Crystal, Symmetry, Case, Method, Result, experiment
Ti3Mo2Si3, Amm2, -, optB86b-vdW, electronic density of states near the Fermi level (within about 0.4 eV) 0.766 states/eV per atom, -
La2Ir4GeAs3, P-4m2, -, r2SCAN+SOC, electronic density of states near the Fermi level (within about 0.4 eV) 0.502 states/eV per atom, -
trigonal Si3C, "P-3m1, trigonal", -, GGA-PBEsol, electronic density of states near the Fermi level (within about 0.4 eV) 0.216 states/eV per atom, -
tetragonal Zr2FeRuCo8, "P-4m2, tetragonal", -, GGA-PBEsol, electronic density of states near the Fermi level (within about 0.4 eV) 1.281 states/eV per atom; spin polarization near the Fermi level -51.15 %; largest local spin magnetic moment μ_spin 2.798 Bohr magnetons; alloy formation enthalpy from the F-43m parent compounds ZrFeCo4 and ZrRuCo4 3.080 meV per atom, -
triclinic Sc3Pt7Si4, "P-1, triclinic", "neutral missing Pt atom (next to 5 Pt, 4 Sc and 3 Si), 28-atom supercell", r2SCAN+D3(BJ)-ATM, electronic density of states near the Fermi level (within about 0.4 eV) 0.432 states/eV per atom, -
Ca2RhPt3Sn4, P-4m2, "neutral Rh-on-Pt antisite (4-fold site), 30-atom cell", GGA-PBEsol, electronic density of states near the Fermi level (within about 0.4 eV) 0.431 states/eV per atom, -
rhombohedral SnSTe, "R3m, rhombohedral", "substitutional Pb on the Sn site (3-fold site), 1 in every 8 substituted", r²SCAN, electronic density of states near the Fermi level (within about 0.4 eV) 0.280 states/eV per atom, -
tetragonal NbMo8, "I4/mmm, tetragonal", -, r²SCAN, electronic density of states near the Fermi level (within about 0.4 eV) 0.565 states/eV per atom, -
orthorhombic BaGa2Ge2, "Cmcm, orthorhombic", -, OFR2, electronic density of states near the Fermi level (within about 0.4 eV) 0.167 states/eV per atom, -
monoclinic Rh3PtGa2, "P2/m, monoclinic", "neutral missing Rh atom (12-fold site), 24-atom supercell", r2SCAN+rVV10, electronic density of states near the Fermi level (within about 0.4 eV) 0.689 states/eV per atom, -
Nb4VRu, P4/mmm, "Pt substituting for Ru, 1 in 4", HSE, electronic density of states near the Fermi level (within about 0.4 eV) 0.714 states/eV per atom, -
Sr2Fe3O3Se2, Pbam, -, r2SCAN+rVV10, electronic density of states near the Fermi level (within about 0.4 eV) 0.272 states/eV per atom; spin polarization near the Fermi level -86.02 %; largest local spin magnetic moment μ_spin 3.487 Bohr magnetons, "ordered moment 3.38 μB (for Fe, 20 K, neutron powder diffraction)"